Simulation summary

Crystal  Symmetry  Case  measured  Functional  Remark  Result
orthorhombic Rb2TaNbO6  No. 25  -  -  GGA-PBE  doubtful  directionally averaged hole effective mass (harmonic mean) 1.589 m₀
Sn3Se5S  -  2D sheet, -1% in-plane biaxial strain  -  GGA-PBE  doubtful  EA 5.23 eV
gahnite (ZnAl2O4)  -  (001) biaxial strain, ε∥ = -2.4%, ε⊥ = 0  -  PBE+D3(BJ)  -  theoretical energy gap 4.19 eV
delafossite CuRhO2  No. 166  -  volume = 11.71 Å³/atom (diffraction)  SevenNet-l3i5 (machine-learned potential)  -  volume 12.2 Å³/atom